First-principles data

Within r2SCAN+U, Cu6ThO8 [Fm-3m, #225] is found to have a G-modulus of 41 GPa and a Young's modulus of 113 GPa. Li4Nb4WMo4B27 [P31m, #157] was studied in r²SCAN, where its G-modulus equals 244 GPa and its Young's modulus equals 559 GPa. NiFe3O5F [C2, #5] was studied in r2SCAN+U, where its G-modulus equals 79 GPa and its Young's modulus equals 208 GPa. MnCr5N3 [Cm] was studied in GGA-PBEsol, where its G-modulus equals 142 GPa and its Young's modulus equals 366 GPa. Within r²SCAN, TeO3 [P-1, #2] is found to have a G-modulus of 36 GPa and a Young's modulus of 89 GPa. Within r²SCAN, Tm2FeC4 [Ibam, #72] is found to have a G-modulus of 75 GPa and a Young's modulus of 195 GPa. Within r²SCAN, Ba4Mo3TcO12 [Im-3m, #229] is found to have a G-modulus of 94 GPa and a Young's modulus of 241 GPa. ZnZrN2 [P63mc, #186] was studied in r²SCAN, where its G-modulus equals 88 GPa and its Young's modulus equals 229 GPa. SrMn3O4 [P-43m, #215] was studied in r2SCAN+U, where its G-modulus equals 18 GPa and its Young's modulus equals 52 GPa. Within r2SCAN+U, Sr3MnAsF5 [R-3m] is found to have a G-modulus of 36 GPa and a Young's modulus of 91 GPa. Mn2FeOs [P4/mmm, #123] was studied in r²SCAN, where its G-modulus equals 75 GPa and its Young's modulus equals 193 GPa. V5Pd4Au6 [C2/m, #12] was studied in r²SCAN, where its G-modulus equals 49 GPa and its Young's modulus equals 133 GPa. Within r2SCAN+rVV10, BaIn2Ge2As2 [R3m, #160] is found to have a G-modulus of 30 GPa and a Young's modulus of 77 GPa. gamma-MnO(OH) [P21/c] was studied in r2SCAN+U, where its G-modulus equals 70 GPa and its Young's modulus equals 174 GPa. Cr7Ge [P-4m2, #115] was studied in r²SCAN, where its G-modulus equals 99.6 GPa and its Young's modulus equals 215 GPa. Within r²SCAN, Mn7ScS8 [Fm-3m, #225] is found to have a G-modulus of 48 GPa and a Young's modulus of 121 GPa. Be4As2Te [P42/nmc, #137] was studied in r²SCAN, where its G-modulus equals 55 GPa and its Young's modulus equals 132 GPa. LiMnMoO4F [Cc] was studied in r²SCAN, where its G-modulus equals 27 GPa and its Young's modulus equals 70 GPa. Within r2SCAN+rVV10, P4S3 [R3m, #160] is found to have a G-modulus of 8 GPa and a Young's modulus of 19 GPa. NiMnIn2O6 [P21/c] was studied in r2SCAN+U, where its G-modulus equals 87 GPa and its Young's modulus equals 227 GPa. Within r2SCAN+rVV10, CrSI [Pmmn, #59] is found to have a G-modulus of 23 GPa and a Young's modulus of 55 GPa. CuZnVO4 [I212121, #24] was studied in r2SCAN+U+rVV10, where its G-modulus equals 22 GPa and its Young's modulus equals 62 GPa. Within r2SCAN+rVV10, ZnGe2Sb2 [C2/m, #12] is found to have a G-modulus of 33 GPa and a Young's modulus of 82 GPa. Within r²SCAN, RuOs2O6 [Pnnm, #58] is found to have a G-modulus of 109 GPa and a Young's modulus of 290 GPa. InPaO4 [P21212] was studied in r²SCAN, where its G-modulus equals 42 GPa and its Young's modulus equals 110 GPa. CuO [Pbcm, #57] was studied in r2SCAN+U, where its G-modulus equals 52 GPa and its Young's modulus equals 136 GPa. Experiment gives CuO (C2/c) a shear modulus of 47 GPa (polycrystal, measured elastic data extrapolated to full density) and a Young's modulus of 125 GPa (polycrystal, measured elastic data extrapolated to full density). Mn2SiO6 [P42/mnm, #136] was studied in r2SCAN+U, where its G-modulus equals 155 GPa and its Young's modulus equals 390 GPa. Within r2SCAN+rVV10, BaY2Te4 [C2/m, #12] is found to have a G-modulus of 18 GPa and a Young's modulus of 45 GPa. Hg2ZnSe2Br2 [C2, #5] was studied in r²SCAN, where its G-modulus equals 7 GPa and its Young's modulus equals 18 GPa. Within r2SCAN+U, SrCuO2 [Cmcm] is found to have a G-modulus of 48 GPa and a Young's modulus of 125 GPa. Within r²SCAN, Si2B11P [Cm, #8] is found to have a G-modulus of 172 GPa and a Young's modulus of 393 GPa. Within r2SCAN+rVV10, Tl4SnS4 [C2/m, #12] is found to have a G-modulus of 14.3 GPa and a Young's modulus of 36.9 GPa.